DFT results

Formula; Space group; Case; Theory; Result; measured
B7NAs6; I-4m2; -; evGW@r2SCAN; calculated smallest direct gap 1.079 eV; -
Al2 As1 In3 Sb4; R3m, rhombohedral; at p = 3 GPa; M08-HX; calculated smallest direct gap 2.896 eV; -
Cl4 In1 K2 Rb1; P2/m, monoclinic; biaxial ε∥ = -0.75%, (001) plane; HSE06; calculated smallest direct gap 4.399 eV; -
cubic BN; -; uniaxial [001] strain of +3.6%, laterally clamped; AM05; calculated smallest direct gap 8.424 eV; BN (hexagonal (layered), P63/mmc): smallest direct gap = 6.42 eV (film, 300 K, photocurrent excitation spectroscopy)
Al1 B2 In1 P4; Pmm2, orthorhombic; at p = 7.5 GPa; GW (G0W0@HSE06); calculated smallest direct gap 1.211 eV; -
FeGe2; P42/mnm; -; LAK; calculated smallest direct gap 1.270 eV; -
Ge1 O6 Sn2 Sr1; Imm2, orthorhombic; -; HSE06; calculated smallest direct gap 3.624 eV; -
C4 Ge3 Ti1; P3m1, trigonal; -; HSE06; calculated smallest direct gap 2.398 eV; -
Br2 Cd1 F1 Tl1; P2_1/m, monoclinic; -; DD-PBE0; calculated smallest direct gap 4.843 eV; -
Al3 In1 P4; P-4m2, tetragonal; -; HSE06; calculated smallest direct gap 2.285 eV; -
KCuCl2; R-3m; +2% biaxial strain in the (0001) plane; HSE06; calculated smallest direct gap 5.073 eV; -
scheelite-type BaWO4; I4_1/a, tetragonal; -; evGW0@r2SCAN; calculated smallest direct gap 7.552 eV; -
O2 Sr1 Zn1; Pnma, orthorhombic; at p = 8 GPa; DD-r2SCANH; calculated smallest direct gap 5.222 eV; O2 Sr1 Zn1 (Pnma): band gap = 3.95 eV (nanostructure, optical absorption edge)
As1 Ga1 In4 P4; Imm2, orthorhombic; -; PBEsol; calculated smallest direct gap 0.423 eV; -
Pt2 S1 Se5 Zr1; P3m1, trigonal; -; r2SCAN+rVV10; calculated smallest direct gap 0.907 eV; -
In1 Li1 Se2; P-4m2, tetragonal; -; vdW-DF-C09; calculated smallest direct gap 1.200 eV; In1 Li1 Se2 (Pna21): band gap = 2.83 eV (298 K)
brownmillerite Ba2In2O5; -; biaxial ε∥ = +2%, (001) plane; PBEsol; calculated smallest direct gap 0.822 eV; Ba2In2O5 (Ima2): optical gap = 2.94 eV (at an unstated temperature, by diffuse reflectance spectroscopy, on a polycrystal)
Ca5 Se4 Te1; Immm, orthorhombic; at p = 1.5 GPa; HSE06; calculated smallest direct gap 2.715 eV; -
SrBi2HfO6; R3; at 6 GPa; PBEsol; calculated smallest direct gap 3.046 eV; -
KLaGeF6; P3; -; RS-DDH; calculated smallest direct gap 8.731 eV; -
Al1 In1 O3; R3m, rhombohedral; at p = 12 GPa; MN12-SX; calculated smallest direct gap 4.047 eV; -
Mg3 O8 V2; Cmce, orthorhombic; under uniaxial strain of +3.6% in the [001] direction; PBE0; calculated smallest direct gap 5.745 eV; unstrained Mg3 O8 V2 (Cmce): optical gap = 3.85 eV (fundamental absorption boundary, optical absorption)
Cs1 Cu1 S1; Cmcm, orthorhombic; uniaxial [010] strain of +2.4%, laterally clamped; HSE06; calculated smallest direct gap 2.719 eV; -
Ba2 Cs1 I6 Tl1; R3, rhombohedral; -; TASK; calculated smallest direct gap 5.886 eV; -
beta-Ga2O3; C2/m; +1.2% biaxial strain in the (100) plane; WC; calculated smallest direct gap 2.140 eV; unstrained Ga2O3 (β, C2/m): smallest direct gap = 4.9 eV (ARPES)
Na4 P2 Ra1; R-3m, rhombohedral; under uniaxial strain of -3% in the [1-100] direction; PBEsol; calculated smallest direct gap 0.659 eV; -
wolframite InTaO4; P2/c, monoclinic; under uniaxial strain of +1% in the [010] direction; r²SCAN; calculated smallest direct gap 4.452 eV; -
Be1 O1; P4_2/mnm, tetragonal; under uniaxial strain of +2% in the [110] direction; HSE06; "calculated smallest direct gap 9.075 eV; E_strained − E_unstrained 3.161 meV per atom; stress along the uniaxial loading direction (positive for tension) 7.165 GPa"; unstrained Be1 O1 (wurtzite, P63mc): band gap = 10.6 eV
Ca1 O6 Sr1 Ti2; Imm2, orthorhombic; -; HSE03+SOC; calculated smallest direct gap 3.546 eV; -
Cs1 F6 Pb2 Rb1; Pm, monoclinic; -; r²SCAN; calculated smallest direct gap 4.570 eV; -
Ga2 In1 P3; I-4m2, tetragonal; -; PBEsol; calculated smallest direct gap 1.142 eV; -
Ba1 Ca1 Hg1 Sb2; Cmc2_1, orthorhombic; -; HSE06; calculated smallest direct gap 0.656 eV; -